Calculated properties

AlB2-type NbB2 (P6/mmm), +2% biaxial strain in the (11-20) plane | r²SCAN | electron-phonon resistivity at 300 K: 12.2 uOhm cm; vs measured: unstrained NbB2 (hexagonal, P6/mmm): resistivity = 32 μΩ cm
LiGa (Fd-3m), -1% biaxial strain in the (001) plane | MACE-MPA-0 (machine-learned potential) (remark: without LO-TO splitting) | highest Γ-point phonon frequency: 341 cm^-1
rutile ZnF2 (P4_2/mnm), at 9 GPa | PET-MAD-S 1.6 (machine-learned potential) | volume per atom: 10.8 Å³/atom; vs measured: ZnF2 (P42/mnm) at ambient pressure: volume = 11.56 Å³/atom (293 K, diffraction)
HfSiC2 (P-4m2), -3% uniaxial strain along [100], other dimensions held | PBEsol | energy relative to the unstrained structure: 12.73 meV atom⁻¹ | uniaxial normal stress (compression negative): -10.79 GPa